Calculated properties

At the rev-vdW-DF2 level, Ga2B2N3P (Pmm2) (at 2 GPa) shows a lattice constant a of 3.018 Å, a lattice constant b of 6.174 Å, a lattice constant c of 5.368 Å, a density of 3.886 g/cm³, a mean distance to the nearest neighbour of 1.607 Å and a mean distance from the Ga site to its first shell of neighbours of 1.870 Å.
According to MACE-MPA-0 (machine-learned potential), Mn₃TeO₆ (R3) has a volume of 12.4 Å³/atom. Experimentally, Mn3TeO6 (R-3) has a volume of 12.11 Å³/atom (293 K, diffraction).
At the SevenNet-l3i5 (machine-learned potential) level, SnGeSiN4 (Pm) (-0.5% biaxial strain in the (100) plane) shows a volume of 13.1 Å³/atom.
According to GGA-PBEsol, a sheet of Mo₃S₄Te₂ (+1.6% uniaxial strain along the shortest lattice vector, other dimensions fixed) (remark: doubtful) has an ionization energy of 4.85 eV.